Calculated properties

Crystal, Space group, Method, Remark, Energy of formation [eV/atom], measured
Nb5Se4, I4/m, DFT-PBEsol, -, -0.77, -
tetragonal RhTi, -, hybrid DFT (HSE06), -, -0.90, "RhTi (phase not stated): formation enthalpy = -143 kJ/mol (calorimetry at 1400 K, high-temperature mixing calorimetry)"
padmaite (BiPdSe), -, MACE-MPA-0 (machine-learned potential), -, -0.39, -
Zr4N3, C2/m, RPA@r2SCAN, -, -1.63, -
In4Al2P3As3, P3m1, PET-MAD-S 1.6 (machine-learned potential), -, -0.43, -
AgIr4Ta3, P4/mmm, SOGGA, -, -0.34, -
Ti2PdCu, Pm, MACE-MPA-0 (machine-learned potential), -, -0.30, -
Ta2N2SO, P-1, BEEF-vdW, doubtful: it includes the strain energy of another functional's geometry, -1.29, -
Fe2CrS4, Cm, MACE-MPA-0 (machine-learned potential), -, -0.47, -
PdNb2S4, C2/m, DFT (r2SCAN), -, -1.04, -
ZnFeMnV, F-43m, MS-PBEl, doubtful, -0.08, -
wurtzite indium antimonide, -, vdW-DF3-opt2, -, -0.06, "InSb (cubic, F-43m): formation enthalpy = -30.5 kJ/mol (298 K)"
Sc4RuPd2Zn, R-3m, r2SCAN+rVV10, -, -0.74, -
CuAg7, C2/m, vdW-DF-cx, doubtful: it includes the strain energy of another functional's geometry, 0.04, -
In3Pd2, P6_3/mmc, optB88-vdW, doubtful: it includes the strain energy of another functional's geometry, -0.34, "In3Pd2 (P-3m1): formation enthalpy = -285 kJ/mol, or -0.5908 eV/atom (300 K, high-temperature direct drop calorimetry)"
Ti4Si5Ge3, Cm, DFT-PBEsol, -, -0.60, -
TiYF6, Fm-3m, DFT (LDA), -, -3.99, -
proustite (silver thioarsenite), -, MACE-MPA-0 (machine-learned potential), -, -0.11, "formation enthalpy = -121.4 kJ/mol (powder, 298 K, EMF with solid electrolyte)"
TlInF6, R-3, hybrid DFT (HSE06), doubtful: it includes the strain energy of another functional's geometry, -2.25, -
SbGa4NAs4, R3m, WC, doubtful: it includes the strain energy of another functional's geometry, -0.15, -
PSeCl, P2_1/m, DFT (LDA), -, -0.33, -
Be8Ta3Ti, Fmmm, hybrid DFT (HSE06), -, -0.24, -
HgMg2S2Te, P3m1, PET-OMAD-S (machine-learned potential), -, -0.85, -
HgPb2STeSe, Cm, DFT (r2SCAN), -, -0.41, -